Computed values

r2SCAN meta-GGA gives tetragonal Cs2Eu2AsSb (space group P4mm) a shear modulus (Hill average) of 8.00 GPa, a Young's modulus (Hill average) of 20.81 GPa, an elastic constant C11 of 32.80 GPa, an elastic constant C12 of 6.22 GPa, an elastic constant C13 of 12.50 GPa and an elastic constant C33 of 28.44 GPa.
PET-OMat-S (machine-learned potential) gives cubic Ba2UCrO6 (space group Fm-3m) a shear modulus (Hill average) of 74.36 GPa, a Young's modulus (Hill average) of 187.4 GPa, an elastic constant C11 of 239.6 GPa, an elastic constant C12 of 75.80 GPa, an elastic constant C44 of 69.71 GPa and a Poisson's ratio (Hill average) of 0.260.
SevenNet-0 (machine-learned potential) gives InTaP2O8 (space group C2/m) a shear modulus (Hill average) of 17.99 GPa, a Young's modulus (Hill average) of 45.36 GPa, a Poisson's ratio (Hill average) of 0.261, a longitudinal speed of sound in a polycrystal of 3.697 km/s, a transverse speed of sound in a polycrystal of 2.103 km/s and an elastic Debye temperature of 273.3 K.
rigid-ion Morse (force field) gives TiSiO4 (space group Cmmm) a shear modulus (Hill average) of 128.8 GPa, a Young's modulus (Hill average) of 332.9 GPa, a Poisson's ratio (Hill average) of 0.293, a longitudinal speed of sound in a polycrystal of 10.31 km/s, a transverse speed of sound in a polycrystal of 5.581 km/s and an elastic Debye temperature of 879.6 K.
DFT (PBEsol) predicts that cubic SrCaFeH6 (space group F-43m) has a shear modulus (Hill average) of 38.34 GPa, a Young's modulus (Hill average) of 94.42 GPa, an elastic constant C11 of 124.4 GPa, an elastic constant C12 of 25.66 GPa and an elastic constant C44 of 32.34 GPa.
DFT (PBEsol) predicts that B20 CoSi (space group P213) has a shear modulus (Hill average) of 127.8 GPa, a Young's modulus (Hill average) of 325.9 GPa, an elastic constant C11 of 405.5 GPa, an elastic constant C12 of 159.0 GPa, an elastic constant C44 of 131.0 GPa and a Poisson's ratio (Hill average) of 0.275. When it is measured, the C11 is 345.3 GPa (single crystal, 300 K), the C12 is 131.3 GPa (single crystal, 300 K) and the C44 is 115.9 GPa (single crystal, 300 K).
MACE-MPA-0 (machine-learned potential) gives cubic Cs2ScRuO6 (space group Fm-3m) a shear modulus (Hill average) of 55.39 GPa, a Young's modulus (Hill average) of 143.2 GPa, an elastic constant C11 of 174.1 GPa, an elastic constant C12 of 86.06 GPa, an elastic constant C44 of 64.56 GPa and a Poisson's ratio (Hill average) of 0.293.
SevenNet-0 (machine-learned potential) gives trigonal Al6N4PAs (space group P3m1) (remark: doubtful: it relaxed to a cell whose proportions differ from the given one's by over 8%) a shear modulus (Hill average) of 48.90 GPa, a Young's modulus (Hill average) of 129.8 GPa, an elastic constant C11 of 180.2 GPa, an elastic constant C12 of 80.62 GPa, an elastic constant C13 of 94.16 GPa and an elastic constant C33 of 245.6 GPa.